Calculated properties

- intermetallic NbW2AgAl5 (#5): DFT (r2SCAN) a-axis lattice constant 4.480 Å, unit-cell edge length b 9.854 Å, c-axis lattice parameter 6.870 Å, mass per unit volume 8.145 g/cm³, average nearest-neighbor distance ⟨dNN⟩ 2.624 Å, conventional unit-cell parameter β 109.0 deg
- intermetallic Ru2NiAl3 (#123), -0.8% uniaxial deformation along [001]: DFT (r2SCAN) a-axis lattice constant 2.984 Å, c-axis lattice parameter 8.612 Å, mass per unit volume 7.403 g/cm³, average nearest-neighbor distance ⟨dNN⟩ 2.538 Å, shortest Al–X distance (X in the first shell) 2.524 Å, largest Al–ligand distance in the first coordination shell 2.984 Å
- CdZnSe2 (P4/mmm): DFT-PBEsol a-axis lattice constant 3.874 Å, c-axis lattice parameter 5.476 Å, mass per unit volume 6.785 g/cm³, average nearest-neighbor distance ⟨dNN⟩ 2.738 Å
- intermetallic ZrMnIr (#74), -0.75% (001) biaxial strain: DFT-PBEsol a-axis lattice constant 4.827 Å, unit-cell edge length b 5.266 Å, c-axis lattice parameter 7.233 Å, mass per unit volume 12.23 g/cm³, average nearest-neighbor distance ⟨dNN⟩ 2.614 Å, shortest Ir–X distance (X in the first shell) 2.541 Å
- Fe3Sn4 (C2/m), at 3 GPa: DFT-PBEsol a-axis lattice constant 12.10 Å, unit-cell edge length b 4.082 Å, c-axis lattice parameter 5.207 Å, mass per unit volume 8.747 g/cm³, average nearest-neighbor distance ⟨dNN⟩ 2.551 Å, shortest Fe–X distance (X in the first shell) 2.536 Å
- NiZn7 (Fm-3m), -3.6% biaxial strain in the (111) plane: DFT (r2SCAN) a-axis lattice constant 7.438 Å, mass per unit volume 8.368 g/cm³, average nearest-neighbor distance ⟨dNN⟩ 2.561 Å, shortest Ni–X distance (X in the first shell) 2.561 Å, largest Ni–ligand distance in the first coordination shell 2.696 Å, out-of-plane strain normal to (111) 3.935 %
- ZrTe (zirconium telluride) (#187), -2.4% uniaxial deformation along [11-20]: DFT (r2SCAN) a-axis lattice constant 3.802 Å, c-axis lattice parameter 3.895 Å, mass per unit volume 7.567 g/cm³, average nearest-neighbor distance ⟨dNN⟩ 2.918 Å, shortest Zr–X distance (X in the first shell) 2.918 Å, largest Zr–ligand distance in the first coordination shell 2.932 Å [measured: unstrained ZrTe (P-6m2): a = 3.763, c = 3.862 Å (diffraction)]
- Ta2Nb2MoP5 (P-6m2), -0.75% uniaxial strain along [11-20]: DFT (r2SCAN) a-axis lattice constant 3.306 Å, c-axis lattice parameter 32.95 Å, mass per unit volume 8.543 g/cm³, average nearest-neighbor distance ⟨dNN⟩ 2.510 Å, shortest Ta–X distance (X in the first shell) 2.523 Å, largest Ta–ligand distance in the first coordination shell 2.534 Å
- intermetallic Co5Pd3 (#160), ferromagnetic: DFT (r2SCAN) a-axis lattice constant 2.628 Å, c-axis lattice parameter 50.55 Å, mass per unit volume 10.12 g/cm³, average nearest-neighbor distance ⟨dNN⟩ 2.536 Å
- C11H24Cl6Ga2Te2 (P-1): HSE06+D3 a-axis lattice constant 6.563 Å, unit-cell edge length b 12.85 Å, c-axis lattice parameter 14.39 Å, mass per unit volume 2.110 g/cm³, average nearest-neighbor distance ⟨dNN⟩ 1.349 Å [measured: a = 6.435, b = 13.119, c = 14.261 Å (100 K, X-ray diffraction, on the paper's own axes)]
- ordered Hf0.75Zr0.25O2 (#38): DFT (r2SCAN) a-axis lattice constant 3.583 Å, unit-cell edge length b 7.165 Å, c-axis lattice parameter 10.42 Å, mass per unit volume 9.371 g/cm³, average nearest-neighbor distance ⟨dNN⟩ 2.062 Å, shortest Zr–X distance (X in the first shell) 2.069 Å
- Mg2In2O5 (magnesium indium oxide) (#194): DFT (r2SCAN) a-axis lattice constant 3.447 Å, c-axis lattice parameter 22.65 Å, mass per unit volume 5.103 g/cm³, average nearest-neighbor distance ⟨dNN⟩ 2.018 Å
- Ti2Ru7 (Fmmm): DFT (r2SCAN) a-axis lattice constant 4.649 Å, unit-cell edge length b 9.037 Å, c-axis lattice parameter 12.47 Å, mass per unit volume 10.19 g/cm³, average nearest-neighbor distance ⟨dNN⟩ 2.503 Å, shortest Ti–X distance (X in the first shell) 2.726 Å
- Y6WO12 (R-3), at 4 GPa: DFT (r2SCAN) a-axis lattice constant 9.691 Å, c-axis lattice parameter 9.253 Å, mass per unit volume 6.019 g/cm³, average nearest-neighbor distance ⟨dNN⟩ 2.084 Å, shortest W–X distance (X in the first shell) 1.935 Å, largest W–ligand distance in the first coordination shell 1.935 Å [measured: Y6WO12 (Fm-3m) at ambient pressure: density = 6000 kg/m³, or 6 g/cm³; Y6WO12 (R-3) at ambient pressure: a = 9.755, c = 9.313 Å (powder X-ray diffraction)]
- CH2ClI (#33): HSE06+D3 a-axis lattice constant 8.385 Å, unit-cell edge length b 4.729 Å, c-axis lattice parameter 21.39 Å, mass per unit volume 2.763 g/cm³, average nearest-neighbor distance ⟨dNN⟩ 1.429 Å [measured: a = 7.967, b = 4.87, c = 21.351 Å (180 K, diffraction, on the paper's own axes)]
- intermetallic Ni4CuIn (#216): DFT-PBEsol a-axis lattice constant 6.638 Å, mass per unit volume 9.383 g/cm³, average nearest-neighbor distance ⟨dNN⟩ 2.476 Å